Simulation summary

| Compound | Symmetry | Case | Theory | Remark | Result | measured |
|---|---|---|---|---|---|---|
| Mo2S3Se | P3m1 | - | PET-MAD-S 1.6+D3(BJ) (machine-learned potential) | - | volume 18.5 Å³ per atom | - |
| TiMoN2 | P63/mmc | -3% biaxial strain in the (0001) plane, other dimensions held | PET-OMat-S (machine-learned potential) | without LO-TO splitting | top optical phonon 685 cm⁻¹ | - |
| cobalt nickel germanide Co4NiGe10 | I4/mmm, No. 139 | keeping the Co4NiSi10 lattice | DFT (PBE) | - | density of states within about 0.4 eV of the Fermi level 0.310 states/eV per atom | - |
| CsCl-type ruthenium monosilicide | Pm-3m, No. 221 | (001)-plane biaxial strain: +1% | RPBE | - | energy relative to the unstrained cell 3.985 meV/atom; mean in-plane stress, positive in tension 5.035 GPa | - |
| Fe2GeSi | P-6m2, No. 187 | +3% biaxial (0001) strain at constant perpendicular cell length | DFT (PBEsol) | - | net moment 0.56 μB per atom | unstrained FeSi0.5Ge0.5 (alloy, cubic FeSi type, P213): saturation moment per atom = 0.1 μB (polycrystal, 5 K, spontaneous moment, SQUID magnetometry) |
| niobium tantalum carbide NbTaC2 | P4/mmm, No. 123 | - | AM05 | - | elastic Debye temperature 645.3 K | - |
| lutetium disilicate | P21/m, No. 11 | - | DFT (PBEsol) | - | static permittivity 10.0 | - |
| Na2CO3 | C2/m | +3% uniaxial strain along [001] | PBE+D3 | - | mean electron mass 0.61 electron masses | - |
| zirconium(IV) selenide | P-3m1, No. 164 | - | PBE+D3(BJ) | - | bulk modulus 36 GPa | - |
| Mg3SeTe2 | C2/m | - | DFT-LDA | doubtful: the gap is so narrow that the bands may be inverted | hole mass (harmonic mean over directions) 0.298 m_e | - |
| TiNiSi | F-43m | - | DFT (PBE) | - | energy of formation -0.77 eV per atom | - |
| Cs2GeSnCl6 | P4/mmm, No. 123 | - | DFT (PBEsol) | - | energy of formation -1.42 eV per atom | - |
| rutile SnO2 | P42/mnm | - | DFT (PBEsol) | - | shear modulus (Hill average) 87.77 GPa; Young's modulus (Hill average) 228.3 GPa; elastic constant C11 228.7 GPa; elastic constant C12 161.2 GPa; elastic constant C13 142.8 GPa; elastic constant C33 402.8 GPa | shear modulus = 101.8 GPa (cassiterite (rutile structure), 298 K, isotropic average), Young's modulus = 263 GPa (298 K), C11 = 262 GPa (single crystal, ultrasonic pulse superposition), C12 = 177.2 GPa (single crystal), C13 = 156 GPa (single crystal, ultrasonic pulse superposition), C33 = 449.6 GPa (cassiterite (rutile structure), 298 K) |
| iridium copper fluoride IrCuF8 | Imm2, No. 44 | under uniaxial strain of -2.25% in the [100] direction | PET-OMat-S+D3(BJ) (machine-learned potential) | - | volume 13.4 Å³ per atom | - |
| lead zirconate titanate 50/50 | P4mm, No. 99 | +1% strain along the [110] axis, no transverse cell relaxation | DFT (PBE) | - | calculated smallest direct gap 2.915 eV | - |
| Hf2Mo intermetallic | P-3m1, No. 164 | external pressure of 1 GPa | DFT (PBE) | - | calculated band gap 0.00 eV | - |
| 3C-SiC | F-43m | -1% uniaxial strain along [001] | DFT (PBE) | - | lowest optical phonon at the zone centre (negative if imaginary) 777.9 cm⁻¹ | - |
| TiSn2Si3O12 | P2, No. 3 | (100)-plane biaxial strain: -1% | r2SCAN meta-GGA | - | mean electron mass 0.84 electron masses | - |
| YAlO3 | R32 | +2.4% uniaxial strain along [1-100], other dimensions held | DFT (PBE) | - | mean electron mass 0.48 electron masses | - |
| magnesium zinc oxide Mg2ZnO3 | P-3m1, No. 164 | -2.4% biaxial (0001) strain at constant perpendicular cell length | GW (G₀W₀@PBE) | - | calculated smallest direct gap 5.546 eV | - |
| Sr2ZrTiO6 | Amm2 | at 2 GPa | CHGNet 0.3.0 (machine-learned potential) | - | volume 13.6 Å³ per atom | - |
| lithium indium gold sulfide Li6InAuS4 | R-3, No. 148 | - | PET-OMAD-S (machine-learned potential) | without LO-TO splitting | top optical phonon 420 cm⁻¹ | - |
| Ba2EuGa2Al3 intermetallic | P63/mmc, No. 194 | - | PBE+U | - | energy of formation -0.33 eV per atom | - |
| PbGe4Se3Te2 | R3m | -1.2% biaxial strain in the (0001) plane | r2SCAN meta-GGA | - | volume 26.4 Å³ per atom | - |